First-principles data

Lu2S2Se [P-3m1] / PBE+D3(BJ) / density: 5.428 g/cm³ / mean distance to the nearest neighbour: 2.550 Å / lattice constant a: 4.173 Å / lattice constant c: 10.00 Å / mean distance from the Lu site to its 4 nearest neighbours: 2.567 Å
La3Al [Pm-3m] / r²SCAN / density: 5.936 g/cm³ / mean distance to the nearest neighbour: 3.527 Å / lattice constant a: 4.988 Å / mean distance from the Al site to its 12 nearest neighbours: 3.527 Å [measured: density = 5.576 g/cm³ (cubic, X-ray density), a = 5.053 Å (single crystal, 100 K, single-crystal X-ray diffraction)]
VMoTe2 [P-3m1] / GGA-PBE (remark: doubtful) / density: 7.792 g/cm³ / mean distance to the nearest neighbour: 2.707 Å / lattice constant a: 4.371 Å / lattice constant c: 5.178 Å / mean distance from the Te site to its 6 nearest neighbours: 2.836 Å
CdSnO2 [I4mm] / PBE+D3(BJ) / density: 5.943 g/cm³ / mean distance to the nearest neighbour: 2.182 Å / lattice constant a: 3.892 Å / lattice constant c: 9.707 Å / mean distance from the Cd site to its 4 nearest neighbours: 2.297 Å
Ga3PAs2 [Imm2] / LDA / density: 5.086 g/cm³ / mean distance to the nearest neighbour: 2.369 Å / lattice constant a: 3.919 Å / lattice constant b: 11.75 Å / lattice constant c: 5.532 Å / mean distance from the Ga site to its 4 nearest neighbours: 2.398 Å
Cu6GaAlF12 [R-3m] / GGA-PBEsol / density: 4.245 g/cm³ / mean distance to the nearest neighbour: 1.918 Å / lattice constant a: 5.929 Å / lattice constant c: 27.21 Å / mean distance from the Cu site to its first shell of neighbours: 2.875 Å
C3Si3N8 [P-6] / GGA-PBEsol / density: 3.370 g/cm³ / mean distance to the nearest neighbour: 1.538 Å / lattice constant a: 7.049 Å / lattice constant c: 2.660 Å / mean distance from the C site to its 4 nearest neighbours: 1.512 Å
AlBiO4 [P3_221] / GGA-PBEsol / density: 5.415 g/cm³ / mean distance to the nearest neighbour: 1.808 Å / lattice constant a: 5.129 Å / lattice constant c: 12.11 Å / mean distance from the Bi site to its 4 nearest neighbours: 2.004 Å